NiGa2S4 (P-3m1): calculated and measured properties

Direct gap: calculated: hybrid DFT (HSE06) 2.09 eV; DFT (PBE) 0.75 eV; r2SCAN+rVV10 1.13 eV; DFT (r2SCAN) 1.26 eV | expt.: 1.71 eV (smallest direct gap, 0 K, direct absorption edge against temperature)
Highest zone-center phonon (calculated without LO-TO splitting): calculated: r2SCAN+rVV10 458 cm⁻¹ | expt.: 450 cm⁻¹ (trigonal layered, single crystal, Raman scattering)
Lattice constant c: calculated: rev-vdW-DF2 12 Å | expt.: 12.002 Å (trigonal layered); 11.996 Å (trigonal layered, diffraction)